Crystal; Space group; System; Functional; Remark; Result; experiment
ordered InSe0.75S0.25; P3m1, no. 156; -; DFT-LDA; -; V/N 27.4 Å³/atom; -
Ta3W3C4; P3m1, no. 156; -; GGA-PBE; -; "D_calc 15.32 g/cm3; ⟨dNN⟩ 2.165 angstrom; lattice parameter a 3.116 angstrom; lattice parameter c 29.46 angstrom; avg. 1NN shell distance (W site) 2.178 angstrom"; -
SnSe; -; isolated sheet, biaxially strained in plane by +2%; r²SCAN; doubtful: it relaxed to a cell whose proportions differ from the given one's by over 8%; EA 3.22 eV; -
GeSi5C6; P3m1; on the lattice of SnSi5C6; HSE06@PBE; -; calculated Eg^dir 4.085 eV; -
forsterite (Mg2SiO4); -; uniaxial strain ε = -0.8% along [100]; r²SCAN; -; V/N 10.2 Å³/atom; unstrained Mg2SiO4 (Pnma): volume = 10.37 Å³/atom (diffraction)
YbSi; Cmcm; -0.8% uniaxial strain along [100]; GGA-PBEsol; -; lowest Γ-point phonon frequency excluding acoustic modes (imaginary reported as negative) 84.45 cm-1; -
Rb2ZrClI5; I4mm; at 2 GPa; GGA-PBE; -; calculated Eg^dir 1.424 eV; -
InF3; P-3m1, no. 164; at a pressure of 12 GPa; GGA-PBEsol; -; "lattice parameter a 3.649 angstrom; lattice parameter c 4.057 angstrom; D_calc 6.099 g/cm3; ⟨dNN⟩ 2.108 angstrom; mean distance d_avg of the 8 nearest atoms from the In site 2.147 angstrom"; InF3 (hexagonal, R-3c) at ambient pressure: density = 4.39 g/cm³ (298 K)
In3Au; Fm-3m, no. 225; constrained to the In3Ga lattice; GGA-PBE; -; density of states within about 0.2 eV of the Fermi energy 0.415 states/eV per atom; -
Hf3AuZn2; P-3m1, no. 164; -; LAK; doubtful: it includes the strain energy of another functional's geometry; formation energy from the elements -0.16 eV atom⁻¹; -
Ta3Nb3C2N4; Cm, no. 8; -1% (001) biaxial strain; GGA-PBEsol; -; "lattice parameter a 11.97 angstrom; b-axis length 2.967 angstrom; lattice parameter c 7.562 angstrom; D_calc 11.93 g/cm3; ⟨dNN⟩ 2.172 angstrom; minimum first-shell coordination distance d_min of C 2.168 angstrom"; -
BaPdZnAs2; C2/m, no. 12; +0.8% (001) biaxial strain; GGA-PBE; -; V/N 23.0 Å³/atom; -
In2GaAlN4; P3m1, no. 156; at a pressure of 3 GPa; revPBE; -; V/N 13.6 Å³/atom; -
inverse perovskite Ca3PbO; -; at a pressure of 1 GPa; GGA-PBEsol; -; "lattice parameter a 4.778 angstrom; D_calc 5.227 g/cm3; ⟨dNN⟩ 2.587 angstrom"; Ca3PbO (antiperovskite, Pm-3m) at ambient pressure: a = 4.847 Å
ZrSiC2; P63mc; -1.5% uniaxial strain along [0001]; r²SCAN; -; effective mass of electrons 0.52 mₑ; -
BAs; -; isolated sheet; GGA-PBEsol; -; calculated band-gap energy 0.75 eV; -